{"compound": "ruthenium nickel silicide RuNi7Si4", "space_group": "P-3m1", "method": "revPBE", "formation energy [eV/atom]": -0.46}
{"compound": "sylvite (ClK)", "system": "external pressure of 1 GPa", "method": "PBE+D3(BJ)", "calculated band gap [eV]": 5.22, "experiment": "ClK (rocksalt, Fm-3m) at ambient pressure: band gap 8.6 eV (80 K, direct, Γ15(3/2)-Γ1 interband threshold, optical absorption)"}
{"compound": "Cu3Au-type MnNi3", "method": "GGA-PBEsol", "volume [Å³/atom]": 10.8, "experiment": "volume 11.60 Å³/atom (diffraction)"}
{"compound": "Pb5SSeTe3", "space_group": "I4mm", "system": "-0.8% uniaxial strain along [001]", "method": "GGA-PBE", "volume [Å³/atom]": 32.6}